Calculated properties

We ran r²SCAN+D3(BJ) on a sheet of Ga6TeSe2S3 (-1.6% uniaxial strain along a shortest lattice vector) and found that its calculated Eg is 2.35 eV. When La2Ni7 (space group R-3m) is calculated with WC, the calculated Eg is 0.00 eV. We ran HSE03 on Cu4As2Se (space group P-6m2) and found that its calculated Eg is 0.00 eV. When InGa6AlN8 (space group Cm) is calculated with PBEsol+D3(BJ), the calculated Eg is 1.58 eV. When Li5AgCl6 (space group P-3m1) (-1.5% uniaxial strain along [1-100]) is calculated with HSE06@PBE, the calculated Eg is 4.98 eV. We ran HSE06@PBE on AlCl3 (aluminum chloride) (space group C2/m) (-1.2% biaxial strain in the (001) plane) and found that its calculated Eg is 6.60 eV. When BiAsO4 (space group Cmmm) is calculated with r2SCAN meta-GGA, the calculated Eg is 0.00 eV. When Y3TiO6 (space group P-62m) (-1% biaxial strain in the (0001) plane) is calculated with r²SCAN+rVV10, the calculated Eg is 0.00 eV. We ran DFT (PBE) on SbBiN2O (space group Cc) and found that its calculated Eg is 0.46 eV. We ran r2SCAN meta-GGA on gamma-Ge3N4 (space group Fd-3m) (+0.75% biaxial strain in the (001) plane) and found that its calculated Eg is 2.56 eV. We ran r2SCAN meta-GGA on TiH2 (space group I4/mmm) (on the lattice of ZrH2) and found that its calculated Eg is 0.00 eV. As measured, unstrained TiH2 (Fm-3m) has a band gap of 0 eV (metallic, no gap). We ran DFT-LDA on Sr2TiCoO6 (space group P4/mmm) (+1.5% uniaxial strain along [001]) and found that its calculated Eg is 0.00 eV. When Cd2ZnS3 (space group P3m1) is calculated with DFT (PBEsol), the calculated Eg is 1.14 eV. We ran HSE06 hybrid DFT on KLaTi2O6 (space group Amm2) (+1% biaxial strain in the (001) plane, other dimensions held) and found that its calculated Eg is 3.45 eV. When ordered InSe0.75S0.25 (space group P3m1) is calculated with DFT (PBE), the calculated Eg is 0.45 eV. We ran PBE+D3(BJ) on SnSSe (space group Cm) (+2.4% biaxial strain in the (100) plane) and found that its calculated Eg is 0.52 eV. Measurements on SnSSe (alloy, P-3m1) find a band gap of 1.59 eV (nanostructure, diffuse reflectance).